According to LDA, CsRbNaAlH6 (space group F-43m) (-1% equibiaxial strain in (001)) has a volume per atom of 13.6 Å3/atom.

According to PET-OMat-S+D3(BJ) (machine-learned potential), SiF4 (silicon tetrafluoride) (space group I-43m) (under 4 GPa) has a volume per atom of 12.8 Å3/atom. Measurements on SiF4 (I-43m) at ambient pressure find a volume of 15.83 Å³/atom (diffraction).

At the PBEsol level, Sc3In3Al2N8 (space group P2/m) (-1% [010] uniaxial strain) shows a volume per atom of 11.0 Å3/atom.

According to r2SCAN, PdNiSn4 (space group P4/mmm) has a volume per atom of 21.4 Å3/atom.

According to PBEsol, Sr2Li2HfSe5 (space group C2/m) has a volume per atom of 23.6 Å3/atom.

At the TM level, W2CuCS2 (space group P3m1) shows a volume per atom of 14.1 Å3/atom.

At the PBEsol level, IrPdCuAl (space group F-43m) (-1% uniaxial strain along [110]) shows a volume per atom of 13.2 Å3/atom.

According to PET-MAD-S 1.6 (machine-learned potential), CsAlTe2 (space group I4/mcm) has a volume per atom of 37.6 Å3/atom.